Computed values

| compound | space group | theory | remark | result | observed |
|---|---|---|---|---|---|
| La2BeO4 | Pnma | HSE | - | lattice thermal conductivity along a at 300 K by the Boltzmann equation in HSE06 2.98 W/(m K); lattice thermal conductivity along b at 300 K by the Boltzmann equation in HSE06 5.66 W/(m K); lattice thermal conductivity along c at 300 K by the Boltzmann equation in HSE06 3.14 W/(m K); free path beyond which half of the heat is carried at 300 K by the Boltzmann equation in HSE06 49.4 nm; mean lattice thermal conductivity with one isotope of each element at 300 K by the Boltzmann equation in HSE06 3.93 W/(m K); share of the heat-carrying phonons' scattering that is by four-phonon collisions at 300 K by the Boltzmann equation in HSE06 6.0 % | - |
| SrHfGeO5 | C2/c | HSE | - | lattice thermal conductivity along a at 300 K by the Boltzmann equation in HSE06 3.04 W/(m K); lattice thermal conductivity along b at 300 K by the Boltzmann equation in HSE06 2.54 W/(m K); lattice thermal conductivity along c at 300 K by the Boltzmann equation in HSE06 2.70 W/(m K); free path beyond which half of the heat is carried at 300 K by the Boltzmann equation in HSE06 11.0 nm; mean lattice thermal conductivity with one isotope of each element at 300 K by the Boltzmann equation in HSE06 2.95 W/(m K); share of the heat-carrying phonons' scattering that is by four-phonon collisions at 300 K by the Boltzmann equation in HSE06 12.8 % | - |
| CuHg2AlS4 | I-4 | HSE | - | lattice thermal conductivity along a at 300 K by the Boltzmann equation in HSE06 1.40 W/(m K); lattice thermal conductivity along b at 300 K by the Boltzmann equation in HSE06 1.40 W/(m K); lattice thermal conductivity along c at 300 K by the Boltzmann equation in HSE06 1.26 W/(m K); free path beyond which half of the heat is carried at 300 K by the Boltzmann equation in HSE06 86.9 nm; mean lattice thermal conductivity with one isotope of each element at 300 K by the Boltzmann equation in HSE06 1.36 W/(m K); share of the heat-carrying phonons' scattering that is by four-phonon collisions at 300 K by the Boltzmann equation in HSE06 33.1 % | - |
| calcite-type AlBO3 | R-3c | HSE | - | lattice thermal conductivity along a at 300 K by the Boltzmann equation in HSE06 42.97 W/(m K); lattice thermal conductivity along b at 300 K by the Boltzmann equation in HSE06 42.97 W/(m K); lattice thermal conductivity along c at 300 K by the Boltzmann equation in HSE06 40.64 W/(m K); free path beyond which half of the heat is carried at 300 K by the Boltzmann equation in HSE06 35.5 nm; mean lattice thermal conductivity with one isotope of each element at 300 K by the Boltzmann equation in HSE06 42.77 W/(m K); share of the heat-carrying phonons' scattering that is by four-phonon collisions at 300 K by the Boltzmann equation in HSE06 3.3 % | - |
| NbO(AsO4) | P4/n | HSE | - | lattice thermal conductivity along a at 300 K by the Boltzmann equation in HSE06 9.80 W/(m K); lattice thermal conductivity along b at 300 K by the Boltzmann equation in HSE06 9.80 W/(m K); lattice thermal conductivity along c at 300 K by the Boltzmann equation in HSE06 4.45 W/(m K); free path beyond which half of the heat is carried at 300 K by the Boltzmann equation in HSE06 29.9 nm; mean lattice thermal conductivity with one isotope of each element at 300 K by the Boltzmann equation in HSE06 8.03 W/(m K); share of the heat-carrying phonons' scattering that is by four-phonon collisions at 300 K by the Boltzmann equation in HSE06 8.1 % | - |
| zinc-blende BP | F-43m | HSE | - | lattice thermal conductivity along a at 300 K by the Boltzmann equation in HSE06 555.52 W/(m K); lattice thermal conductivity along b at 300 K by the Boltzmann equation in HSE06 555.52 W/(m K); lattice thermal conductivity along c at 300 K by the Boltzmann equation in HSE06 555.52 W/(m K); free path beyond which half of the heat is carried at 300 K by the Boltzmann equation in HSE06 706.0 nm; mean lattice thermal conductivity with one isotope of each element at 300 K by the Boltzmann equation in HSE06 628.81 W/(m K); share of the heat-carrying phonons' scattering that is by four-phonon collisions at 300 K by the Boltzmann equation in HSE06 2.1 % | thermal conductivity 490 W/(m K), thermal conductivity 350 W/(m K) (300 K) |
| ZnCN2 | I-42d | HSE | - | lattice thermal conductivity along a at 300 K by the Boltzmann equation in HSE06 7.63 W/(m K); lattice thermal conductivity along b at 300 K by the Boltzmann equation in HSE06 7.63 W/(m K); lattice thermal conductivity along c at 300 K by the Boltzmann equation in HSE06 8.44 W/(m K); free path beyond which half of the heat is carried at 300 K by the Boltzmann equation in HSE06 66.0 nm; mean lattice thermal conductivity with one isotope of each element at 300 K by the Boltzmann equation in HSE06 8.04 W/(m K); share of the heat-carrying phonons' scattering that is by four-phonon collisions at 300 K by the Boltzmann equation in HSE06 26.8 % | - |
| ScAlN2 | Pmc2_1 | HSE | - | lattice thermal conductivity along a at 300 K by the Boltzmann equation in HSE06 61.50 W/(m K); lattice thermal conductivity along b at 300 K by the Boltzmann equation in HSE06 40.25 W/(m K); lattice thermal conductivity along c at 300 K by the Boltzmann equation in HSE06 58.61 W/(m K); free path beyond which half of the heat is carried at 300 K by the Boltzmann equation in HSE06 79.5 nm; mean lattice thermal conductivity with one isotope of each element at 300 K by the Boltzmann equation in HSE06 53.51 W/(m K); share of the heat-carrying phonons' scattering that is by four-phonon collisions at 300 K by the Boltzmann equation in HSE06 3.1 % | - |
| KHo2CuSe4 | Cmcm | HSE | - | lattice thermal conductivity along a at 300 K by the Boltzmann equation in HSE06 2.57 W/(m K); lattice thermal conductivity along b at 300 K by the Boltzmann equation in HSE06 1.31 W/(m K); lattice thermal conductivity along c at 300 K by the Boltzmann equation in HSE06 1.42 W/(m K); free path beyond which half of the heat is carried at 300 K by the Boltzmann equation in HSE06 25.9 nm; mean lattice thermal conductivity with one isotope of each element at 300 K by the Boltzmann equation in HSE06 1.78 W/(m K); share of the heat-carrying phonons' scattering that is by four-phonon collisions at 300 K by the Boltzmann equation in HSE06 13.0 % | - |
| MgVO3 | Cmcm | HSE | without scattering by spins | lattice thermal conductivity along a at 300 K by the Boltzmann equation in HSE06 16.67 W/(m K); lattice thermal conductivity along b at 300 K by the Boltzmann equation in HSE06 13.22 W/(m K); lattice thermal conductivity along c at 300 K by the Boltzmann equation in HSE06 16.93 W/(m K); mean lattice thermal conductivity with one isotope of each element at 300 K by the Boltzmann equation in HSE06 15.71 W/(m K); lattice thermal conductivity in its best direction at 300 K by the Boltzmann equation in HSE06 16.93 W/(m K) | - |
| Li2MnGeO4 | Pmn21 | HSE | without scattering by spins | lattice thermal conductivity along a at 300 K by the Boltzmann equation in HSE06 15.91 W/(m K); lattice thermal conductivity along b at 300 K by the Boltzmann equation in HSE06 7.38 W/(m K); lattice thermal conductivity along c at 300 K by the Boltzmann equation in HSE06 10.74 W/(m K); mean lattice thermal conductivity with one isotope of each element at 300 K by the Boltzmann equation in HSE06 11.54 W/(m K); lattice thermal conductivity in its best direction at 300 K by the Boltzmann equation in HSE06 15.91 W/(m K) | - |
| NaCrF4 | P2_1/c | HSE | without scattering by spins | lattice thermal conductivity along a at 300 K by the Boltzmann equation in HSE06 1.25 W/(m K); lattice thermal conductivity along b at 300 K by the Boltzmann equation in HSE06 1.72 W/(m K); lattice thermal conductivity along c at 300 K by the Boltzmann equation in HSE06 2.26 W/(m K); mean lattice thermal conductivity with one isotope of each element at 300 K by the Boltzmann equation in HSE06 1.74 W/(m K); lattice thermal conductivity in its best direction at 300 K by the Boltzmann equation in HSE06 2.26 W/(m K) | - |
| strontianite (SrCO3) | - | HSE | - | lattice thermal conductivity along a at 300 K by the Boltzmann equation in HSE06 2.52 W/(m K); lattice thermal conductivity along b at 300 K by the Boltzmann equation in HSE06 2.56 W/(m K); lattice thermal conductivity along c at 300 K by the Boltzmann equation in HSE06 2.50 W/(m K); free path beyond which half of the heat is carried at 300 K by the Boltzmann equation in HSE06 10.1 nm; mean lattice thermal conductivity with one isotope of each element at 300 K by the Boltzmann equation in HSE06 2.55 W/(m K); share of the heat-carrying phonons' scattering that is by four-phonon collisions at 300 K by the Boltzmann equation in HSE06 16.7 % | thermal conductivity 1.34 W/(m K) (polycrystal, 99% dense, 304 K, steady state) |
| K3Sr2SbO6 | C2/m | HSE | - | lattice thermal conductivity along a at 300 K by the Boltzmann equation in HSE06 4.53 W/(m K); lattice thermal conductivity along b at 300 K by the Boltzmann equation in HSE06 3.69 W/(m K); lattice thermal conductivity along c at 300 K by the Boltzmann equation in HSE06 3.38 W/(m K); free path beyond which half of the heat is carried at 300 K by the Boltzmann equation in HSE06 27.7 nm; mean lattice thermal conductivity with one isotope of each element at 300 K by the Boltzmann equation in HSE06 3.83 W/(m K); share of the heat-carrying phonons' scattering that is by four-phonon collisions at 300 K by the Boltzmann equation in HSE06 10.0 % | - |
| Zn4Se3S | R3m | HSE | - | lattice thermal conductivity along a at 300 K by the Boltzmann equation in HSE06 15.49 W/(m K); lattice thermal conductivity along b at 300 K by the Boltzmann equation in HSE06 15.49 W/(m K); lattice thermal conductivity along c at 300 K by the Boltzmann equation in HSE06 13.64 W/(m K); free path beyond which half of the heat is carried at 300 K by the Boltzmann equation in HSE06 187.9 nm; mean lattice thermal conductivity with one isotope of each element at 300 K by the Boltzmann equation in HSE06 15.51 W/(m K); share of the heat-carrying phonons' scattering that is by four-phonon collisions at 300 K by the Boltzmann equation in HSE06 13.0 % | - |
| CdCoP2O7 | C2 | HSE | without scattering by spins | lattice thermal conductivity along a at 300 K by the Boltzmann equation in HSE06 1.86 W/(m K); lattice thermal conductivity along b at 300 K by the Boltzmann equation in HSE06 1.72 W/(m K); lattice thermal conductivity along c at 300 K by the Boltzmann equation in HSE06 1.68 W/(m K); mean lattice thermal conductivity with one isotope of each element at 300 K by the Boltzmann equation in HSE06 1.78 W/(m K); lattice thermal conductivity in its best direction at 300 K by the Boltzmann equation in HSE06 1.93 W/(m K) | - |
| Mg2(BO3)F | Pnma | HSE | - | lattice thermal conductivity along a at 300 K by the Boltzmann equation in HSE06 7.40 W/(m K); lattice thermal conductivity along b at 300 K by the Boltzmann equation in HSE06 10.88 W/(m K); lattice thermal conductivity along c at 300 K by the Boltzmann equation in HSE06 6.61 W/(m K); free path beyond which half of the heat is carried at 300 K by the Boltzmann equation in HSE06 18.3 nm; mean lattice thermal conductivity with one isotope of each element at 300 K by the Boltzmann equation in HSE06 8.46 W/(m K); share of the heat-carrying phonons' scattering that is by four-phonon collisions at 300 K by the Boltzmann equation in HSE06 7.7 % | - |
| BaTe2O6 | Cmcm | HSE | - | lattice thermal conductivity along a at 300 K by the Boltzmann equation in HSE06 2.16 W/(m K); lattice thermal conductivity along b at 300 K by the Boltzmann equation in HSE06 0.41 W/(m K); lattice thermal conductivity along c at 300 K by the Boltzmann equation in HSE06 1.87 W/(m K); free path beyond which half of the heat is carried at 300 K by the Boltzmann equation in HSE06 1.6 nm; mean lattice thermal conductivity with one isotope of each element at 300 K by the Boltzmann equation in HSE06 1.49 W/(m K); share of the heat-carrying phonons' scattering that is by four-phonon collisions at 300 K by the Boltzmann equation in HSE06 18.0 % | - |
| powellite (CaMoO4) | - | HSE | - | lattice thermal conductivity along a at 300 K by the Boltzmann equation in HSE06 3.00 W/(m K); lattice thermal conductivity along b at 300 K by the Boltzmann equation in HSE06 3.00 W/(m K); lattice thermal conductivity along c at 300 K by the Boltzmann equation in HSE06 2.67 W/(m K); free path beyond which half of the heat is carried at 300 K by the Boltzmann equation in HSE06 9.2 nm; mean lattice thermal conductivity with one isotope of each element at 300 K by the Boltzmann equation in HSE06 2.93 W/(m K); share of the heat-carrying phonons' scattering that is by four-phonon collisions at 300 K by the Boltzmann equation in HSE06 7.8 % | thermal conductivity 3.95 W/(m K) (in the basal plane, 295 K, quoted from Flournoy and Brixner 1965), thermal conductivity 3.8 W/(m K) (tetragonal, along c, 300 K) |
| MgZn2S3 | Cmc2_1 | HSE | - | lattice thermal conductivity along a at 300 K by the Boltzmann equation in HSE06 14.44 W/(m K); lattice thermal conductivity along b at 300 K by the Boltzmann equation in HSE06 15.37 W/(m K); lattice thermal conductivity along c at 300 K by the Boltzmann equation in HSE06 16.73 W/(m K); free path beyond which half of the heat is carried at 300 K by the Boltzmann equation in HSE06 288.1 nm; mean lattice thermal conductivity with one isotope of each element at 300 K by the Boltzmann equation in HSE06 15.96 W/(m K); share of the heat-carrying phonons' scattering that is by four-phonon collisions at 300 K by the Boltzmann equation in HSE06 9.4 % | - |
| CuIn3Se5 | P1 | HSE | - | lattice thermal conductivity along a at 300 K by the Boltzmann equation in HSE06 2.62 W/(m K); lattice thermal conductivity along b at 300 K by the Boltzmann equation in HSE06 2.73 W/(m K); lattice thermal conductivity along c at 300 K by the Boltzmann equation in HSE06 3.28 W/(m K); free path beyond which half of the heat is carried at 300 K by the Boltzmann equation in HSE06 86.8 nm; mean lattice thermal conductivity with one isotope of each element at 300 K by the Boltzmann equation in HSE06 2.80 W/(m K); share of the heat-carrying phonons' scattering that is by four-phonon collisions at 300 K by the Boltzmann equation in HSE06 13.8 % | - |
| Sr3GeO | Pnma | HSE | - | lattice thermal conductivity along a at 300 K by the Boltzmann equation in HSE06 1.92 W/(m K); lattice thermal conductivity along b at 300 K by the Boltzmann equation in HSE06 1.97 W/(m K); lattice thermal conductivity along c at 300 K by the Boltzmann equation in HSE06 2.02 W/(m K); free path beyond which half of the heat is carried at 300 K by the Boltzmann equation in HSE06 7.9 nm; mean lattice thermal conductivity with one isotope of each element at 300 K by the Boltzmann equation in HSE06 1.99 W/(m K); share of the heat-carrying phonons' scattering that is by four-phonon collisions at 300 K by the Boltzmann equation in HSE06 11.5 % | - |
| Mg6TeS5 | C2/m | HSE | - | lattice thermal conductivity along a at 300 K by the Boltzmann equation in HSE06 2.17 W/(m K); lattice thermal conductivity along b at 300 K by the Boltzmann equation in HSE06 1.71 W/(m K); lattice thermal conductivity along c at 300 K by the Boltzmann equation in HSE06 2.24 W/(m K); free path beyond which half of the heat is carried at 300 K by the Boltzmann equation in HSE06 19.4 nm; mean lattice thermal conductivity with one isotope of each element at 300 K by the Boltzmann equation in HSE06 2.05 W/(m K); share of the heat-carrying phonons' scattering that is by four-phonon collisions at 300 K by the Boltzmann equation in HSE06 12.4 % | - |
| Co3(C2O4)(SeO3)2 | C2/m | HSE | without scattering by spins | lattice thermal conductivity along a at 300 K by the Boltzmann equation in HSE06 3.76 W/(m K); lattice thermal conductivity along b at 300 K by the Boltzmann equation in HSE06 2.99 W/(m K); lattice thermal conductivity along c at 300 K by the Boltzmann equation in HSE06 1.81 W/(m K); mean lattice thermal conductivity with one isotope of each element at 300 K by the Boltzmann equation in HSE06 3.00 W/(m K); lattice thermal conductivity in its best direction at 300 K by the Boltzmann equation in HSE06 4.19 W/(m K) | - |
| Ge2Se3 | R-3m | HSE06+D3 | without scattering by electrons; metallic, and in good metals electrons carry most of the heat; the lattice part leaves out scattering by electrons, so may be too high | lattice thermal conductivity along a at 300 K by the Boltzmann equation in HSE06 4.39 W/(m K); lattice thermal conductivity along b at 300 K by the Boltzmann equation in HSE06 4.39 W/(m K); lattice thermal conductivity along c at 300 K by the Boltzmann equation in HSE06 0.95 W/(m K); lattice thermal conductivity in its best direction at 300 K by the Boltzmann equation in HSE06 4.39 W/(m K); mean lattice thermal conductivity with one isotope of each element at 300 K by the Boltzmann equation in HSE06 3.30 W/(m K) | - |
| BiRhTe | P2_13 | HSE | - | lattice thermal conductivity along a at 300 K by the Boltzmann equation in HSE06 11.78 W/(m K); lattice thermal conductivity along b at 300 K by the Boltzmann equation in HSE06 11.78 W/(m K); lattice thermal conductivity along c at 300 K by the Boltzmann equation in HSE06 11.78 W/(m K); free path beyond which half of the heat is carried at 300 K by the Boltzmann equation in HSE06 132.9 nm; mean lattice thermal conductivity with one isotope of each element at 300 K by the Boltzmann equation in HSE06 11.94 W/(m K); share of the heat-carrying phonons' scattering that is by four-phonon collisions at 300 K by the Boltzmann equation in HSE06 2.9 % | - |
| Y3NbO7 | C222_1 | HSE | - | lattice thermal conductivity along a at 300 K by the Boltzmann equation in HSE06 2.31 W/(m K); lattice thermal conductivity along b at 300 K by the Boltzmann equation in HSE06 2.43 W/(m K); lattice thermal conductivity along c at 300 K by the Boltzmann equation in HSE06 3.07 W/(m K); free path beyond which half of the heat is carried at 300 K by the Boltzmann equation in HSE06 18.1 nm; mean lattice thermal conductivity with one isotope of each element at 300 K by the Boltzmann equation in HSE06 2.60 W/(m K); share of the heat-carrying phonons' scattering that is by four-phonon collisions at 300 K by the Boltzmann equation in HSE06 17.6 % | - |
| CdIn4As4Se | R3m | HSE | - | lattice thermal conductivity along a at 300 K by the Boltzmann equation in HSE06 11.68 W/(m K); lattice thermal conductivity along b at 300 K by the Boltzmann equation in HSE06 11.68 W/(m K); lattice thermal conductivity along c at 300 K by the Boltzmann equation in HSE06 8.73 W/(m K); free path beyond which half of the heat is carried at 300 K by the Boltzmann equation in HSE06 237.4 nm; mean lattice thermal conductivity with one isotope of each element at 300 K by the Boltzmann equation in HSE06 10.78 W/(m K); share of the heat-carrying phonons' scattering that is by four-phonon collisions at 300 K by the Boltzmann equation in HSE06 18.0 % | - |
| CuBe2GaSe4 | I-42m | HSE | - | lattice thermal conductivity along a at 300 K by the Boltzmann equation in HSE06 17.30 W/(m K); lattice thermal conductivity along b at 300 K by the Boltzmann equation in HSE06 17.30 W/(m K); lattice thermal conductivity along c at 300 K by the Boltzmann equation in HSE06 14.78 W/(m K); free path beyond which half of the heat is carried at 300 K by the Boltzmann equation in HSE06 186.4 nm; mean lattice thermal conductivity with one isotope of each element at 300 K by the Boltzmann equation in HSE06 17.14 W/(m K); share of the heat-carrying phonons' scattering that is by four-phonon collisions in HSE06 at 300 K 9.5 % | - |
| La2CuInS5 | Pnma | HSE | - | lattice thermal conductivity along a at 300 K by the Boltzmann equation in HSE06 0.99 W/(m K); lattice thermal conductivity along b at 300 K by the Boltzmann equation in HSE06 1.59 W/(m K); lattice thermal conductivity along c at 300 K by the Boltzmann equation in HSE06 0.76 W/(m K); free path beyond which half of the heat is carried at 300 K by the Boltzmann equation in HSE06 12.8 nm; mean lattice thermal conductivity with one isotope of each element at 300 K by the Boltzmann equation in HSE06 1.12 W/(m K); share of the heat-carrying phonons' scattering that is by four-phonon collisions at 300 K by the Boltzmann equation in HSE06 14.0 % | - |
| HfSiO4 | I41/amd | HSE | - | lattice thermal conductivity along a at 300 K by the Boltzmann equation in HSE06 18.83 W/(m K); lattice thermal conductivity along b at 300 K by the Boltzmann equation in HSE06 18.83 W/(m K); lattice thermal conductivity along c at 300 K by the Boltzmann equation in HSE06 22.21 W/(m K); free path beyond which half of the heat is carried at 300 K by the Boltzmann equation in HSE06 82.5 nm; mean lattice thermal conductivity with one isotope of each element at 300 K by the Boltzmann equation in HSE06 20.09 W/(m K); share of the heat-carrying phonons' scattering that is by four-phonon collisions at 300 K by the Boltzmann equation in HSE06 3.3 % | thermal conductivity 11 W/(m K) (polycrystal, 295 K), thermal conductivity 13.3 W/(m K) (polycrystal, 97.6% dense, 303 K, laser flash and hot disk) |
| ZnO | F-43m | HSE | - | lattice thermal conductivity along a at 300 K by the Boltzmann equation in HSE06 59.58 W/(m K); lattice thermal conductivity along b at 300 K by the Boltzmann equation in HSE06 59.58 W/(m K); lattice thermal conductivity along c at 300 K by the Boltzmann equation in HSE06 59.58 W/(m K); free path beyond which half of the heat is carried at 300 K by the Boltzmann equation in HSE06 149.6 nm; mean lattice thermal conductivity with one isotope of each element at 300 K by the Boltzmann equation in HSE06 66.84 W/(m K); share of the heat-carrying phonons' scattering that is by four-phonon collisions at 300 K by the Boltzmann equation in HSE06 11.6 % | ZnO (P63mc): thermal conductivity 42 W/(m K) (in the basal plane, 295 K, time-domain thermoreflectance), thermal conductivity 54 W/(m K) (single crystal, along c, 300 K) |